Computed values

trigonal InAl₅P₃Bi₃ (P3m1) was studied in PET-MAD-S 1.6 (machine-learned potential), where its mean atomic volume equals 26.7 Å^3/atom. Within r2SCAN meta-GGA, tetragonal Ti₄Ni₄In₂BiSb (I-4) (biaxially strained by -1.5% in the (001) plane) is found to have a mean atomic volume of 17.1 Å^3/atom. trigonal LuScCu₂O₄ (P-3m1) was studied in DFT (PBEsol), where its mean atomic volume equals 13.4 Å^3/atom. tetragonal InGa₂N₃ (I-4m2) was studied in SCAN+rVV10, where its mean atomic volume equals 12.6 Å^3/atom. Within r2SCAN+rVV10, CdHgSTe (Pmm2) is found to have a mean atomic volume of 29.6 Å^3/atom. Within BEEF-vdW, cubic TaPtAl (F-43m) is found to have a mean atomic volume of 18.7 Å^3/atom. orthorhombic TiCuB (Cmcm) was studied in BEEF-vdW, where its mean atomic volume equals 11.1 Å^3/atom. Within DFT (PBEsol), monoclinic Cu₂CdSnSeSTe₂ (Cm) is found to have a mean atomic volume of 25.7 Å^3/atom. monoclinic Sc₆In₃PN₂ (C2/m) was studied in r2SCAN+SOC, where its mean atomic volume equals 18.6 Å^3/atom. Within DFT (PBEsol), rhombohedral ordered ScTe₀.₅Se₀.₅ (R3m) is found to have a mean atomic volume of 21.8 Å^3/atom. As measured, unstrained TiPd3 (Pm-3m) has a volume of 13.94 Å³/atom (diffraction). Within MEAM (force field), L12 TiPd3 (Pm-3m) (+1.5% biaxial strain in the (111) plane) is found to have a mean atomic volume of 15.1 Å^3/atom. Within PET-MAD-S 1.6 (machine-learned potential), monoclinic ordered MgSnP₁.₅As₀.₅ (C2) (biaxially strained by +0.75% in the (001) plane) is found to have a mean atomic volume of 26.0 Å^3/atom.